First-principles data

orthorhombic ordered Sn0.25Si0.75O2 in Pmmm, no. 47 by PBEsol => volume 9.0 Å³ per atom
thortveitite-type dimanganese diphosphate by PBEsol (remark: not the ground state) => volume 11.4 Å³ per atom [experimental value: volume 11.45 Å³/atom (diffraction)]
CuSeS in Pmn21 by PBE => volume 18.3 Å³ per atom
tetragonal ordered SnTe0.5Se0.5 in P4/mmm, no. 123 by r²SCAN => volume 29.8 Å³ per atom
monoclinic ordered In0.25Ga0.75As0.25P0.25Sb0.5 in Cm, no. 8 by AM05 => volume 26.3 Å³ per atom
monoclinic ordered Sc0.5Al0.5N in C2/m, no. 12 by r²SCAN => volume 10.0 Å³ per atom
rhombohedral Au3 K2 Rb1 Sb2 in R3m, no. 160 by r2SCAN+D3(BJ) => volume 30.7 Å³ per atom
TaNbO5 in P21/m by PBEsol => volume 13.8 Å³ per atom
RuNiGe2 in Pmn21 by PBE => volume 14.7 Å³ per atom
orthorhombic P1 Sb2 Y3 in Immm, no. 71 by MACE-MPA-0 (machine-learned potential) => volume 27.4 Å³ per atom
hexagonal zirconium(III) nitride in P63/mmc, no. 194 by PBE => volume 12.3 Å³ per atom [experimental value: ZrN (Fm-3m): volume 11.99 Å³/atom (diffraction)]
tetragonal ordered CoAl0.5Ga0.5 in P4/mmm, no. 123 by PBE => volume 11.8 Å³ per atom
hexagonal germanium(IV) oxide in P63/mmc, no. 194 by LDA => volume 21.0 Å³ per atom [experimental value: GeO2 (P42/mnm): volume 9.22 Å³/atom (diffraction)]
rhombohedral ordered In0.5Al0.5P0.5As0.5 in R3m, no. 160 by PBEsol => volume 24.0 Å³ per atom
monoclinic ordered Sc0.5Al0.25In0.25N in Cm, no. 8 by PBEsol => volume 10.9 Å³ per atom
orthorhombic ordered Ga0.2Al0.8Sb in Imm2, no. 44 by PET-OMat-S (machine-learned potential) => volume 30.2 Å³ per atom